Within LAK, rutile (titanium(IV) oxide) is found to have an isotropic shear modulus of 112 GPa, a Young's modulus (isotropic average) of 289 GPa, a ν_iso of 0.289, a C11 of 275 GPa, a C12 of 201 GPa and a C13 of 159 GPa. In the lab, TiO2 (P42/mnm) shows a shear modulus of 113.6 GPa (rutile, 298 K), a Young's modulus of 282 GPa (rutile, polycrystal, 298 K), a Poisson's ratio of 0.28 (rutile), a C11 of 266 GPa (rutile, single crystal), a C12 of 177.96 GPa (rutile, single crystal, 298 K) and a C13 of 147 GPa (single crystal, 300 K). LiI (lithium iodide) (space group Fm-3m) was studied in r2SCAN+D3, where its isotropic shear modulus equals 15.5 GPa, its Young's modulus (isotropic average) equals 37.9 GPa, its ν_iso equals 0.222, its C11 equals 41.1 GPa, its C12 equals 13.5 GPa and its C13 equals 13.5 GPa. Measurements on LiI (Fm-3m) find a shear modulus of 10.89 GPa (NaCl structure, polycrystal, 298 K, Voigt-Reuss-Hill average of single-crystal constants, from single-crystal elastic constants), a Young's modulus of 27.45 GPa (NaCl structure, polycrystal, 298 K, Voigt-Reuss-Hill average of single-crystal constants, from single-crystal elastic constants), a Poisson's ratio of 0.262 (NaCl structure, polycrystal, 298 K, Voigt-Reuss-Hill average of single-crystal constants, from single-crystal elastic constants), a C11 of 28.5 GPa (300 K) and a C12 of 14 GPa (rock salt, single crystal). Within HSE06 hybrid DFT, sodium β-alumina (NaAl11O17) is found to have an isotropic shear modulus of 75.1 GPa, a Young's modulus (isotropic average) of 196 GPa, a ν_iso of 0.304, a C11 of 346 GPa, a C12 of 136 GPa and a C13 of 70.2 GPa. In the lab, it shows a Young's modulus of 210 GPa (beta alumina, ceramic, nominal composition), a Poisson's ratio of 0.25 (β-Al2O3), a C11 of 351 GPa (beta alumina, single crystal, optical interferometry) and a C12 of 136 GPa (beta alumina, single crystal, optical interferometry). Within r2SCAN0, B4C (tetraboron carbide) (space group Cm) is found to have an isotropic shear modulus of 223 GPa, a Young's modulus (isotropic average) of 518 GPa and a ν_iso of 0.163. Experiment gives B4C (R-3m) a shear modulus of 183 GPa (ceramic, sintered and HIPed, porosity below 0.5%, 22.5 mass% C (slight carbon excess)), a Young's modulus of 440 GPa (ceramic, density 2.51 g/cm3) and a Poisson's ratio of 0.18. rhodochrosite (MnCO3) (space group R-3c) was studied in AM05, where its isotropic shear modulus equals 44.0 GPa, its Young's modulus (isotropic average) equals 115 GPa, its ν_iso equals 0.310, its C11 equals 200 GPa, its C12 equals 85.6 GPa and its C13 equals 65.3 GPa. Experiment gives it a C11 of 224 GPa (Brillouin scattering), a C12 of 93 GPa (Brillouin scattering) and a C13 of 76 GPa (Brillouin scattering). In2SrAs2 (space group P63/mmc) was studied in vdW-DF2, where its isotropic shear modulus equals 23.2 GPa, its Young's modulus (isotropic average) equals 56.5 GPa, its ν_iso equals 0.216, its C11 equals 64.8 GPa, its C12 equals 14.0 GPa and its C13 equals 18.8 GPa. Within optB86b-vdW, spinel Sn3N4 (space group Fd-3m) is found to have an isotropic shear modulus of 95.3 GPa, a Young's modulus (isotropic average) of 240 GPa, a ν_iso of 0.260, a C11 of 250 GPa, a C12 of 125 GPa and a C13 of 125 GPa. In the lab, it shows a shear modulus of 64 GPa (γ, spinel, nanoindentation). Cu2Y (space group Imma) was studied in RPBE, where its isotropic shear modulus equals 19.9 GPa, its Young's modulus (isotropic average) equals 54.6 GPa, its ν_iso equals 0.374, its C11 equals 116 GPa, its C12 equals 50.6 GPa and its C13 equals 77.6 GPa.